## Ge3C (space group R-3m)
GFN1-xTB (tight binding) results
remark: without LO-TO splitting
highest phonon wavenumber at q = 0 (without LO–TO splitting): 922 cm^-1

## delafossite YCuO2 (space group R-3m), under uniaxial strain of -2% in the [11-20] direction
r²SCAN+D3(BJ) results
atomic volume: 15.0 A^3/atom

## ScAlO3 (space group R-3)
LDA results
atomic volume: 9.8 A^3/atom
experimental value: ScAlO3 (Pnma): volume 9.30 Å³/atom (293 K, diffraction)

## MgRuAgSi (space group F-43m)
AM05 results
atomic volume: 14.3 A^3/atom

## HfSnS2Se2 (space group P-3m1)
GW (G0W0 from PBE) results
calculated min. direct gap: 1.618 eV

## Sc6SbAs2Se3 (space group C2/m)
BEEF-vdW results
electronic density of states near the Fermi level (within about 0.4 eV): 0.493 states/eV per atom

## ordered Ba0.75Sr0.25 (space group P4/mmm)
r2SCAN results
electrical resistivity at 300 K: 46.1 μΩ cm

## Rb2Ba2BiSb (space group P-4m2), lattice parameters set to K2Ba2BiSb values
PBE0 results
calculated band gap: 2.00 eV

## Cs3KRb2Au3Br3 (space group Cm), lattice parameters set to Cs3KRb2Au3Cl3 values
r2SCAN results
nearest-neighbor distance averaged over all atoms: 3.366 Å
average distance from the Br site to its 6 nearest neighbors: 3.453 Å

## WNbC2 (space group Pmm2)
r2SCAN results
density ρ: 11.38 g/cm^3
nearest-neighbor distance averaged over all atoms: 2.209 Å
length of lattice vector a: 2.852 Å
lattice parameter b: 2.977 Å
unit cell dimension c: 5.170 Å
average distance from the Nb site to its 6 nearest neighbors: 2.264 Å

## CuZn3Te4 (space group P-43m), under biaxial strain of +2% in the (110) plane
MACE-MPA-0 (machine-learned potential) results
strain-induced change in total energy: 4.986 meV per atom
⟨σ_∥⟩ (tension positive): 1.364 GPa

## Sr2HfO3F2 (space group P4/nmm)
r2SCAN results
density ρ: 5.917 g/cm^3
nearest-neighbor distance averaged over all atoms: 2.219 Å
length of lattice vector a: 3.891 Å
unit cell dimension c: 16.30 Å
average distance from the Hf site to its 5 nearest neighbors: 2.019 Å

## In4SbN3 (space group P-43m)
PBEsol results
formation energy per atom: 0.31 eV atom⁻¹

## HfAuMg2 (space group F-43m)
HSE06 results
remark: without LO-TO splitting
highest phonon wavenumber at q = 0 (without LO–TO splitting): 289 cm^-1

## ordered Mg0.25Cd0.75S (space group P-43m)
HSE06 results
atomic volume: 24.8 A^3/atom

## ZnSe (zinc selenide), under uniaxial strain of +1% in the [110] direction, other dimensions fixed
HSE06 results
calculated band gap: 2.37 eV
experimental value: unstrained ZnSe (cubic, F-43m): band gap 2.67 eV (300 K)

## InFeF6 (space group P-1), under uniaxial strain of -1% in the [11-20] direction
PBEsol+DMFT results
maximum PM-phase persistent d-shell moment: 4.805 μ_B
largest equal-time local magnetic moment of any d shell: 4.823 μ_B

## LaY2In (space group Pmm2)
r2SCAN results
formation energy per atom: -0.29 eV atom⁻¹

## Ti3Pt (space group Pm-3n)
r2SCAN results
electrical resistivity at 300 K: 92.2 μΩ cm

## BiSbO4 (bismuth antimonate) (space group I41/a)
SG4 results
hole eff. mass (directional harmonic avg.): 1.547 m₀

## CaZrO3 (space group R3c)
PBEsol results
remark: doubtful
hole eff. mass (directional harmonic avg.): 2.030 m₀

## Ca2PI (space group R-3m)
PET-OMAD-S (machine-learned potential) results
atomic volume: 28.5 A^3/atom
experimental value: volume 29.75 Å³/atom (diffraction)

## K3La2TbS6 (space group C2/m)
SCAN+rVV10 results
net magnetization: 0.50 Bohr magnetons per atom

## Ta3CN2 (space group Cm)
r2SCAN results
density ρ: 14.69 g/cm^3
nearest-neighbor distance averaged over all atoms: 2.227 Å
length of lattice vector a: 7.711 Å
lattice parameter b: 2.973 Å
unit cell dimension c: 5.890 Å
conventional-cell β: 102.7 deg

## ordered Sn0.5Si0.5HfO4 (space group C2/m)
PBEsol results
calculated band gap: 1.96 eV

## Zn3CdAl2P2N8 (space group P1)
r2SCAN results
conduction-band effective mass: 0.33 m₀

## TiAuAg2 (space group I4/mmm), lattice parameters set to ScAuAg2 values
PBEsol results
electronic density of states near the Fermi level (within about 0.2 eV): 0.918 states/eV per atom
average band velocity magnitude at E_F: 2.460 10⁵ m/s
spin polarisation in the vicinity of the Fermi level: 28.99 %
largest on-site spin moment: 0.585 μ_B
direction-averaged ω_p: 3.306 eV
intraband plasma frequency ω_p (E ∥ ab): 3.778 eV

## ordered AlP0.5As0.375Sb0.125 (space group P3m1), under uniaxial strain of -2.25% in the [11-20] direction, other dimensions fixed
r2SCAN results
lowest q = 0 optical phonon frequency ν_opt (minus sign if imaginary): 35.80 cm^-1

## CaZrB4 (space group P6/mmm)
BEEF-vdW results
lowest q = 0 optical phonon frequency ν_opt (minus sign if imaginary): 194.2 cm^-1

## SnPtS2TeSe (space group C2/m)
SCAN+rVV10 results
remark: doubtful: it includes the strain energy of another functional's geometry
ΔH_mix relative to SnPtS2Te2 (P2/m) and SnPtS2Se2 (P2/m): -0.162 meV per atom

## Ca2Si3O8 (space group C2/m), lattice parameters set to Ca2Ge3O8 values
HISS+SOC results
calculated band gap: 6.64 eV

## Na2CrSnI6 (space group R3)
MACE-MPA-0 (machine-learned potential) results
atomic volume: 37.7 A^3/atom